Simulation summary

HSE06 gives ceria (CeO2) (space group Fm-3m, no. 225) (+2.4% uniaxial strain along [110], other dimensions held) a calculated direct gap E_g,dir of 3.521 eV. As measured, unstrained CeO2 (cubic fluorite, Fm-3m) has a smallest direct gap of 3.27 eV (powder, UV-vis absorption).

PBEsol predicts that rhombohedral In5Al2P4As3 (space group R3m, no. 160) (+2.4% biaxial strain in the (0001) plane, other dimensions held) has a calculated direct gap E_g,dir of 0.299 eV.

HSE06 gives zinc-blende BP (-2.4% uniaxial strain along [001]) a calculated direct gap E_g,dir of 4.069 eV. As measured, BP (F-43m) has a smallest direct gap of 4.25 eV (film, photo- and electroreflectance).

PBEsol gives rhombohedral Sc3Ga2Al2N7 (space group R-3m, no. 166) (on the lattice of Sc3In2Al2N7) a calculated direct gap E_g,dir of 1.008 eV.

HSE06 predicts that Na2CdSnSe4 (space group I-4) has a calculated direct gap E_g,dir of 2.308 eV.

HSE06 predicts that tetragonal BeSe (space group P42/mnm, no. 136) (+2% uniaxial strain along [001]) has a calculated direct gap E_g,dir of 4.019 eV, an elastic strain energy of 3.000 meV per atom and a uniaxial stress (tension positive) of 2.707 GPa. In the lab, unstrained BeSe (zincblende, F-43m) shows a smallest direct gap of 5.5 eV (direct gap at zone centre).

HSE06 predicts that rhombohedral TlPF6 (space group R-3m, no. 166) has a calculated direct gap E_g,dir of 7.414 eV.

HSE06 gives orthorhombic ordered Mg0.5Zn0.5Te (space group Pmc21, no. 26) (-2.4% biaxial strain in the (100) plane) a calculated direct gap E_g,dir of 2.478 eV.

r2SCAN predicts that orthorhombic InAl2PAs2 (space group Imm2, no. 44) (at 0.5 GPa) has a calculated direct gap E_g,dir of 2.096 eV.

HSE06 predicts that tetragonal In4NP2As (space group P-4m2, no. 115) has a calculated direct gap E_g,dir of 0.312 eV.

mBJ gives rhombohedral MgHgZn2S4 (space group R3m, no. 160) a calculated direct gap E_g,dir of 2.161 eV.

sX-LDA gives monoclinic Ga2SeTe2 (space group Cc, no. 9) (-1.5% biaxial strain in the (010) plane, other dimensions held) a calculated direct gap E_g,dir of 1.586 eV. When unstrained Ga2SeTe2 (defect zincblende, vacancies without long-range order, F-43m) is measured, the band gap is 1.27 eV (optical transmission and reflectance).

HSE06 gives CuPt-ordered Ga0.5Al0.5As (at 0.5 GPa) a calculated direct gap E_g,dir of 1.790 eV.

HSE06 predicts that tetragonal BaSiN2 (space group I-42d, no. 122) has a calculated direct gap E_g,dir of 3.625 eV. Measurements on BaSiN2 (Cmce) find a band gap of 4.1 eV (powder, diffuse reflectance).

HSE06 predicts that monoclinic Mg2CdHgTe4 (space group Pm, no. 6) has a calculated direct gap E_g,dir of 1.489 eV.

HSE06 predicts that monoclinic Sr5SeS3Te (space group Cm, no. 8) has a calculated direct gap E_g,dir of 3.285 eV.

HSE06 predicts that monoclinic CsRbH2S2 (space group Pm, no. 6) has a calculated direct gap E_g,dir of 4.202 eV.

HSE06 gives monoclinic CuHg2InTe4 (space group Cm, no. 8) (+2.4% biaxial strain in the (010) plane) a calculated direct gap E_g,dir of 0.172 eV.

evGW@r2SCAN predicts that SrCaF4 (space group Cmmm) has a calculated direct gap E_g,dir of 11.55 eV.

DD-RSH-CAM predicts that rhombohedral ordered Sc0.5In0.5N (space group R-3m, no. 166) (+0.8% biaxial strain in the (0001) plane) has a calculated direct gap E_g,dir of 3.368 eV.

HSE06 predicts that monoclinic NaTlS5 (space group Cm, no. 8) has a calculated direct gap E_g,dir of 2.471 eV.

RS-DDH predicts that orthorhombic KLaTi2O6 (space group Imm2, no. 44) has a calculated direct gap E_g,dir of 3.494 eV.

TASK predicts that triclinic AlSeCl7 (space group P1, no. 1) (at 2 GPa) has a calculated direct gap E_g,dir of 3.625 eV.

GLLB-SC gives tetragonal Li2BaTiO4 (space group I-42m, no. 121) a calculated direct gap E_g,dir of 7.265 eV.

GW (G₀W₀@HSE06) predicts that rhombohedral BaTa2As2O11 (space group R-3m, no. 166) (+2.4% biaxial strain in the (11-20) plane) has a calculated direct gap E_g,dir of 5.183 eV.

HSE06 predicts that orthorhombic B3AlP3As (space group Amm2, no. 38) (at 3 GPa) has a calculated direct gap E_g,dir of 0.689 eV.

HSE06 predicts that In3AlAs2P2 (space group P3m1) has a calculated direct gap E_g,dir of 1.288 eV.

PBE0 predicts that tetragonal MgCdHg2Se4 (space group I-42m, no. 121) (+1.6% uniaxial strain along [100]) has a calculated direct gap E_g,dir of 1.667 eV, an elastic strain energy of 0.622 meV per atom and a uniaxial stress (tension positive) of 0.449 GPa.

optB86b-vdW predicts that rhombohedral Bi2ScAlO6 (space group R-3, no. 148) has a calculated direct gap E_g,dir of 2.727 eV.

HSE06+D3 gives ScSeF (space group C2/m) (+2.25% biaxial strain in the (001) plane, other dimensions held) a calculated direct gap E_g,dir of 2.776 eV, an elastic strain energy of 9.326 meV per atom and a half-trace of the in-plane stress tensor (compression negative) of 3.736 GPa.

LDA gives tetragonal ordered Mg0.5Zn0.5O (space group P4/mmm, no. 123) a calculated direct gap E_g,dir of 2.876 eV. Experimentally, Mg0.5Zn0.5O (alloy, P63mc) has a band gap of 4.5 eV (film).

GLLB-SC predicts that hexagonal CaCdPH (space group P63mc, no. 186) has a calculated direct gap E_g,dir of 2.744 eV.